Calculated properties

| compound | symmetry | case | functional | energy of formation [eV per atom] | observed |
|---|---|---|---|---|---|
| rhombohedral LiLa<sub>2</sub>RuO<sub>6</sub> | R-3 | - | DFT (r2SCAN) | -2.70 | - |
| Ba₃PbN | Pm3̄m, cubic | spin polarisation off | DFT (PBE) | -0.49 | - |
| RbMn2AsS | Cmmm | - | r2SCAN+rVV10 | -0.95 | - |
| orthorhombic KBa<sub>3</sub>Nd<sub>2</sub>Zn<sub>12</sub> | Imm2 | - | DFT (r2SCAN) | -0.23 | - |
| RbCuMnTe2 | Cmme | - | r2SCAN+rVV10 | -0.72 | - |
| hexagonal NbMoH<sub>2</sub> | P-6m2 | - | DFT (r2SCAN) | -0.03 | - |
| BeAl2TiO6 | P21 | - | DFT (r2SCAN) | -3.22 | - |
| orthorhombic Zr<sub>2</sub>Ni | Fddd | - | DFT (PBE) | -0.33 | Zr2Ni (I4/mcm): formation enthalpy -93.5 kJ/mol, or -0.323 eV per atom (by direct synthesis calorimetry) |